DFT results

BaSrV2O6 [P63/mmc, No. 194] / PBE+U / heat of formation: -2.9 eV atom⁻¹
Pb2ZrSnO6 [I4mm, No. 107], biaxial ε_∥ = +0.5%, (001) plane / HSE03 / calculated E_g: 3.5 eV
Cu2GaAlO4 [C2/m, No. 12] / MACE-MPA-0 (machine-learned potential) / lowest optical-branch frequency at the BZ center (negative for an imaginary mode): 103.4 cm⁻¹
VCr3O6 [R3] / PBE+U / average volume per atom: 10 A^3/atom
SnGe3Te4 [R-3m, No. 166] / PET-OMat-S (machine-learned potential) (remark: without LO-TO splitting) / highest-frequency Γ mode without LO–TO splitting: 158 cm⁻¹
Hf3ZrO8 [I-42m, No. 121], lattice fixed to that of Hf3TiO8 / GGA-PBE / electron band mass: 0.90 m0
Ru3Rh [Pmm2, No. 25] / GGA-PBEsol / electronic density of states near the Fermi level (within about 0.2 eV): 0.929 states/eV per atom
MgCdSn2O6 [R3], at 4 GPa / GGA-PBE / electron band mass: 0.23 m0
Hf2Ag [I4/mmm, No. 139], biaxial ε_∥ = +1.5%, (001) plane / AM05 (remark: without LO-TO splitting) / highest-frequency Γ mode without LO–TO splitting: 163 cm⁻¹
WNb2 [P-3m1, No. 164], biaxial ε_∥ = +0.5%, (0001) plane / PET-OMAD-S (machine-learned potential) / average volume per atom: 17 A^3/atom
Na3PaF8 [I4/mmm, No. 139], -1.2% strain applied along the [001] axis / GGA-PBEsol / lowest optical-branch frequency at the BZ center (negative for an imaginary mode): 51.76 cm⁻¹ / average ε_∞: 2.278 / long-wavelength index of refraction (isotropic average): 1.509 / linear birefringence (e-ray index minus o-ray index): -0.013
Zr2N2S [P63/mmc, No. 194], shear strain of +1.5% between the [1-100] and [11-20] directions / r²SCAN / total (electronic + ionic) dielectric constant: 22
CoNiSn2 [Pnnm, No. 58] / PET-OMat-S (machine-learned potential) / Voigt–Reuss–Hill shear modulus: 44.23 GPa / E_Hill: 117.2 GPa / VRH Poisson's ratio: 0.325 / polycrystalline longitudinal elastic wave velocity v_l: 4.483 km/s / S-wave velocity of the polycrystalline material: 2.281 km/s / Debye temperature (elastic): 294.0 K
Ga2AlSbAs2 [P3m1, No. 156] / GGA-PBE / average volume per atom: 26 A^3/atom
L11 NiCu [R-3m, No. 166], biaxial ε_∥ = -1%, (0001) plane / LDA / average v_F: 3.696 10⁵ m/s / maximum site-projected spin moment: 0.000 Bohr magnetons
eta-AuSn4 [Ccce, No. 68] / r²SCAN / average volume per atom: 25 A^3/atom [measured: AuSn4 (Aea2): volume 24.84 Å³/atom (diffraction)]
WSSe [Cm, No. 8], biaxial ε_∥ = +1.6%, (100) plane / LDA / electron band mass: 0.50 m0
BiFeO3 [P4mm], -0.8% biaxial strain in the (001) plane / mBJ (remark: doubtful) / directionally averaged hole effective mass (harmonic mean): 3.039 m0
TaNbO5 [Pm] / r²SCAN (remark: doubtful: it includes the strain energy of another functional's geometry) / heat of formation: -3.0 eV atom⁻¹
WMo7N8 [P-6m2], +1.6% biaxial strain in the (0001) plane / GGA-PBE / average volume per atom: 10 A^3/atom
CdCrAlO4 [Imma] / PBE+U / magnetization M: 0.4 μ_B/atom
hcp Ag [P63/mmc, No. 194], biaxial ε_∥ = +3%, (0001) plane / PBE+D3(BJ) / calculated E_g: 0.0 eV [measured: unstrained Ag (Fm-3m): band gap 0 eV (a metal, no gap)]
PbBi2TiO6 [R32, No. 155], under 6 GPa / r2SCAN+rVV10 / electron band mass: 3.04 m0
CuScO2 [P63/mmc], on the lattice of CuInO2 / GGA-PBEsol (remark: doubtful) / directionally averaged hole effective mass (harmonic mean): 2.287 m0
wurtzite GaN [P63mc], +1% biaxial strain in the (0001) plane / Stillinger-Weber (force field) / lowest optical-branch frequency at the BZ center (negative for an imaginary mode): 171.4 cm⁻¹
Na2H2AsI [Pm, No. 6] / GGA-PBEsol / heat of formation: -0.6 eV atom⁻¹
OsRuAs4 [P2/m, No. 10], +0.75% strain applied along the [001] axis / GGA-PBE / longest As–X distance (X = first-shell neighbor): 2.526 Å / mean transverse strain ε_trans: -0.132 %
LaSnAlTiO6 [F-43m, No. 216], -2.4% strain applied along the [001] axis / GGA-PBEsol / average volume per atom: 11 A^3/atom
BaPbHfZrO6 [Pmmm, No. 47], +1% strain applied along the [010] axis / rSCAN (remark: doubtful) / directionally averaged hole effective mass (harmonic mean): 1.665 m0
TaWC2 [P4/mmm, No. 123] / GGA-PBE / bulk modulus: 344 GPa
Ti3O5 [C2/m, No. 12], biaxial ε_∥ = +1%, (100) plane / r²SCAN / electronic density of states near the Fermi level (within about 0.4 eV): 0.393 states/eV per atom / energy difference ΔE with respect to the unstrained lattice: 2.071 meV/atom / avg. in-plane stress (+ = tension): 3.370 GPa
GaSe, ultrathin sheet / GGA-PBE / calculated smallest valence-to-conduction band gap at the same k-point: 1.927 eV